Calculated properties

TiSn3O8 (P2) / r2SCAN+rVV10 / volume per atom: 11.4 Å³ per atom
Ni4Co2O7 (P-3m1, trigonal) / r2SCAN+U / net magnetic moment μ: 0.00 μ_B/atom
Nb3V (Fm-3m), (331) surface / r2SCAN+rVV10 / surface formation energy: 2.71 J/m²
Ni2GeTe (P3m1) / r²SCAN / E_form: -0.23 eV/atom
MnMgO3 (R3c, rhombohedral), (11-20) slab / r²SCAN / surface formation energy: 1.63 J/m²
Sc6K2Se6S3 (P-31m, trigonal) / r²SCAN / net magnetic moment μ: 0.00 μ_B/atom
Nb3YO6 (P63/mcm, hexagonal) / r²SCAN / E_form: -2.99 eV/atom
InGaS3 (P3c1) / r2SCAN+rVV10 / E_form: -0.77 eV/atom
Ni3MgAg4O8 (R-3m, rhombohedral) / r²SCAN / volume per atom: 11.4 Å³ per atom
Cu2O (C2/m), (20-1) surface / r2SCAN+U+rVV10 / surface formation energy: 0.83 J/m²
AlZr2N MAX phase / r2SCAN+rVV10 / bulk modulus B: 153 GPa
Tl4Zr5C4 (P-3m1, trigonal) / r²SCAN / volume per atom: 18.6 Å³ per atom
MgLa2SiO6 (R-3, rhombohedral) / r²SCAN / E_form: -3.45 eV/atom
Cr4O5F2 (P1, triclinic) / r2SCAN+U+rVV10 / barrier height for layer gliding: 1.86 meV/Å^2
TeO3 (R-3c) / r2SCANh / theoretical E_g: 2.90 eV; vs experimental value: band gap = 3.25 eV (VF3-type rhombohedral (phase I, beta-TeO3), powder)
Y5As4Te (Immm, orthorhombic) / r2SCAN+rVV10 / volume per atom: 25.3 Å³ per atom
MoScO5 (C2/c, monoclinic) / r2SCAN+U / volume per atom: 16.2 Å³ per atom
CuMgAsO4 (Cmcm), (010) surface / r²SCAN / surface formation energy: 0.67 J/m²
Bi16MoSb15Te48 (Cm) / r2SCAN+rVV10 / volume per atom: 33.8 Å³ per atom
Ti12Zr6PtPb17O54 (Pm, monoclinic) / r²SCAN / E_form: -2.57 eV/atom
Ir15Os4Mo5 (C2/m, monoclinic), (001) slab / RPBE (remark: on (001), nearest to Ir) / final-state energy E_FS for N2 dissociation (adjacent fragments, RPBE): 0.67 eV
Rh2HfGe (I4/mmm), (112) surface / r²SCAN / surface formation energy: 1.53 J/m²
Hg2Cu3Pd2 (Cmmm, orthorhombic) / r²SCAN / E_form: -0.08 eV/atom
Pt6Cs3Ge4Si2 (Fmmm, orthorhombic) / r²SCAN / net magnetic moment μ: 0.00 μ_B/atom